DFT (LDA) run on CoPt [Pm-3m], at 4 GPa finished: density of states within about 0.2 eV of the Fermi level = 1.855 states/eV per atom, mean Fermi velocity = 2.265 10⁵ m/s, spin polarisation near the Fermi level = -69.62 %, largest spin moment on one atom = 1.736 μB [measured: CoPt (CuAuI type, P4/mmm) at ambient pressure: ordered moment = 1.6 μB (for Co, atomically ordered)]
DFT (r2SCAN) run on NaBiSe2 [#166] finished: formation energy = -0.86 eV per atom
DFT-PBEsol run on Fe2Mn [#164] (remark: not the ground state) finished: volume = 10.1 Å³ per atom
rVV10 run on GeSc2S2Te2 [#160] finished: hole mass (harmonic mean over directions) = 0.294 m_e
MACE-MPA-0 (machine-learned potential) run on ZrSn2GeSi2N8 [#6], -4.5% uniaxial strain along [001] finished: energy relative to the unstrained cell = 6.678 meV/atom, uniaxial stress, positive in tension = -2.101 GPa
PW91 run on RuNi [P4/mmm], on the lattice of RuIr finished: density of states within about 0.2 eV of the Fermi level = 1.677 states/eV per atom, mean Fermi velocity = 3.188 10⁵ m/s, largest spin moment on one atom = 0.000 μB
PET-OMat-S (machine-learned potential) run on TiAl2 [#225], on the lattice of PtAl2 finished: lowest optical phonon at the zone centre (negative if imaginary) = 291.7 cm⁻¹
TPSS run on hexagonal ReB2, at 6 GPa finished: density of states within about 0.2 eV of the Fermi level = 0.213 states/eV per atom
DFT-PBE run on Ba2TiSnO6 [#123], +1% biaxial strain in the (001) plane, other dimensions held finished: mean distance to the nearest neighbour = 2.205 Å, shortest distance from Ti to its first shell of neighbours = 1.967 Å, longest distance from Ti to its first shell of neighbours = 2.080 Å
DFT-PBE run on Na2BiSbO6 [#146], +0.5% biaxial strain in the (0001) plane (remark: doubtful) finished: hole mass (harmonic mean over directions) = 6.050 m_e
rev-vdW-DF2 run on PbSiP2 [#160], at 1 GPa finished: lattice constant a = 3.737 Å, lattice constant c = 25.19 Å, density = 4.861 g/cm³, mean distance to the nearest neighbour = 2.350 Å, shortest distance from Si to its first shell of neighbours = 2.204 Å, longest distance from Si to its first shell of neighbours = 2.353 Å
PET-OMAD-S (machine-learned potential) run on BeLa3PS4 [#215], +3.6% biaxial strain in the (111) plane, other dimensions held finished: energy relative to the unstrained cell = 30.28 meV/atom, mean in-plane stress, positive in tension = 4.912 GPa
SCAN run on Ti4IrNi3 [#123] finished: density of states within about 0.2 eV of the Fermi level = 1.141 states/eV per atom
PET-OMAD-S (machine-learned potential) run on MnP-type NiGe finished: volume = 13.1 Å³ per atom [measured: volume = 13.40 Å³/atom (diffraction)]
DFT-PBE run on CoTiSn [#194], +1.5% biaxial strain in the (10-10) plane finished: computed band gap = 0.00 eV
DFT (r2SCAN) run on CuSe [Cmcm] finished: longest distance from Cu to its first shell of neighbours = 2.471 Å
PBE+U run on LiMn8O13 [#148] finished: largest spin moment on one atom = 4.030 μB
DFT-PBE run on In2GaAs2Sb [#164], -2.4% biaxial strain in the (0001) plane, other dimensions held finished: density of states within about 0.2 eV of the Fermi level = 0.459 states/eV per atom, mean in-plane stress, positive in tension = -3.334 GPa
MACE-MPA-0 (machine-learned potential) run on NaCeO2 [#141] (remark: without LO-TO splitting) finished: highest zone-center phonon frequency = 296 cm⁻¹
HSE06@PBE run on elpasolite Cs2NaYCl6 finished: computed smallest direct gap = 6.655 eV
CHGNet 0.3.0 (machine-learned potential) run on KLaZr2O6 [#51], -0.75% biaxial strain in the (001) plane finished: energy relative to the unstrained cell = 1.080 meV/atom, mean in-plane stress, positive in tension = -1.652 GPa
DFT-PBE run on K2AgBiI6 [#225], at 2 GPa finished: hole mass (harmonic mean over directions) = 0.289 m_e
DFT-PBE run on PbSiC2 [P-4m2] (remark: doubtful) finished: static dielectric constant = 16.7
DFT-PBEsol run on YCd [#221] finished: mean Fermi velocity = 3.066 10⁵ m/s
DFT-PBEsol run on PtPdGeSi [Pm], at 7.5 GPa finished: volume = 14.8 Å³ per atom
DFT (LDA) run on ordered Si0.5Ge0.25Sn0.25 [#115] finished: lowest optical phonon at the zone centre (negative if imaginary) = 70.85 cm⁻¹
DFT-PBE run on Sb2Se2Te [#166] (remark: doubtful: the gap is so narrow that the bands may be crossed or inverted) finished: computed band gap = 0.14 eV
PBEsol+U run on SrCaTi2O6 [#123], on the lattice of BaCaTi2O6 finished: computed band gap = 2.13 eV
optB88-vdW run on Y2Bi2NCl [P3m1] (remark: doubtful: it includes the strain energy of another functional's geometry) finished: formation energy = -1.04 eV per atom
HSE06@PBE run on CaB2I8 [#164] finished: computed smallest direct gap = 2.420 eV
PW91 run on SnSe, freestanding sheet, +1% biaxial strain in its plane finished: hole mass (harmonic mean over directions) = 0.174 m_e, energy relative to the unstrained cell = 1.104 meV/atom, mean in-plane stress, positive in tension = 0.470 N/m
DFT (r2SCAN) run on HfZr5N6 [C2/m], +0.75% biaxial strain in the (010) plane finished: lattice constant a = 16.95 Å, lattice constant b = 3.215 Å, lattice constant c = 5.649 Å, density = 8.224 g/cm³, mean distance to the nearest neighbour = 2.273 Å, shortest distance from Hf to its first shell of neighbours = 2.248 Å